{"formula": "Re2Pt4N", "sg": "P6_3/mmc", "xc": "r²SCAN", "density [g/cm3]": 20.30, "energy relative to competing phases [meV per atom]": 173, "atomization energy per atom [eV atom⁻¹]": 6.05, "D(EF) [per eV per atom]": 0.90}
{"formula": "BeTe", "sg": "Pnma", "xc": "r2SCAN+rVV10, harmonic", "r2SCAN frequency of the lowest optical mode at Γ (negative values denote imaginary frequencies) [cm-1]": 49, "highest q = 0 phonon frequency from the analytic part of the r2SCAN dynamical matrix [cm-1]": 531, "softest cell-doubling zone-boundary phonon in r2SCAN (imaginary frequencies given as negative) [cm-1]": 28, "softest unstable phonon frequency calculated with the r2SCAN functional (negative, or 0 if there is none) [cm-1]": 0, "maximum phonon frequency (r2SCAN) [cm-1]": 534, "average phonon frequency (r2SCAN) [cm-1]": 272, "measured": "BeTe (F-43m): highest zone-centre phonon 461 cm⁻¹ (film, Raman scattering)"}
{"formula": "CsTlSrPbF6", "sg": "Cmcm", "xc": "PBE0", "calculated smallest direct gap [eV]": 4.13, "calculated E_gap with SO coupling [eV]": 3.17, "density [g/cm3]": 5.35, "energy relative to competing phases [meV per atom]": 87}
{"formula": "CoMn7O8", "sg": "F-43m", "xc": "r²SCAN", "net spin moment [μB per atom]": 0.00}
{"formula": "Li16Zn8Al16Se39", "sg": "P1", "case": "Va_Zn^{×} center, Zn-rich limit", "xc": "r2SCAN+rVV10", "defect formation energy [eV]": 0.04}
{"formula": "RbSc12In11Ta4Se36", "sg": "P-6m2", "xc": "r2SCAN+rVV10", "shear modulus μ [GPa]": 12, "elastic modulus (E) [GPa]": 29}
{"formula": "Ni2Th7O12", "sg": "P-3m1", "xc": "r²SCAN", "calculated band gap [eV]": 0.48}
{"formula": "Rb2Zn2ThSeS4", "sg": "C2/m", "xc": "r²SCAN", "density [g/cm3]": 4.39, "energy relative to competing phases [meV per atom]": 54, "atomization energy per atom [eV atom⁻¹]": 3.96}
{"formula": "RaBiO3", "sg": "Pm-3m", "case": "(100) surface", "xc": "r2SCAN+rVV10", "work function Φ [eV]": 4.76}
{"formula": "CoGa5(BO3)6", "sg": "P-1", "xc": "HSE", "calculated band gap [eV]": 4.35}
{"formula": "LuCuZn2O4", "sg": "P-3m1", "xc": "r²SCAN", "shear modulus μ [GPa]": 42, "elastic modulus (E) [GPa]": 115}
{"formula": "tetragonal CsN3", "sg": "I4/mcm", "xc": "r2SCAN+rVV10", "average volume per atom [Å3/atom]": 21.0}
{"formula": "MnFeOs2 (100) surface", "sg": "Ama2", "xc": "r²SCAN", "r2SCAN-calculated nitrogen adsorption energy ΔE_N [eV]": -1.31}
{"formula": "P4S10", "sg": "P-1", "xc": "r2SCAN+D4", "surface sulfur vacancy formation energy [eV]": 0.22}
{"formula": "GaAl3O6", "sg": "P2_1", "xc": "HSE", "calculated band gap [eV]": 6.35, "measured": "GaAl3O6 (alloy, R-3c): band gap 7.88 eV (film, XPS energy-loss onset)"}
{"formula": "GaAlO3", "sg": "R32", "xc": "HSE", "ΔHf [eV atom⁻¹]": -2.53}
{"formula": "RhCu3H", "sg": "C2/m", "xc": "r²SCAN", "net spin moment [μB per atom]": 0.00}
{"formula": "Ni4(NO2)(NO3)7", "sg": "P1", "case": "(011) surface", "xc": "r2SCAN+U+rVV10", "remark": "may be polar", "surface energy γ [J m⁻²]": 0.35}
{"formula": "NaZr6C2", "sg": "P-3m1", "xc": "r²SCAN", "average volume per atom [Å3/atom]": 20.5}
{"formula": "Mo3Ge2Si4", "sg": "Immm", "xc": "r²SCAN", "calculated band gap [eV]": 0.00}
{"formula": "ScGe3", "sg": "Cmcm", "xc": "GGA-PBEsol", "average volume per atom [Å3/atom]": 17.9}
{"formula": "SiO2", "sg": "C2/c", "xc": "r²SCAN", "density [g/cm3]": 2.94, "energy relative to competing phases [meV per atom]": 29, "atomization energy per atom [eV atom⁻¹]": 6.44, "measured": "SiO2 (phase not stated): cohesive energy 6.43 eV per atom (heats of formation); SiO2 (α): density 2.6 g/cm³"}
{"formula": "Zr10Te11 (0001) surface", "sg": "R3m", "xc": "r²SCAN", "surface energy γ [J m⁻²]": 0.06}
{"formula": "GaTe", "sg": "R-3m", "xc": "r2SCAN+rVV10", "net spin moment [μB per atom]": 0.00}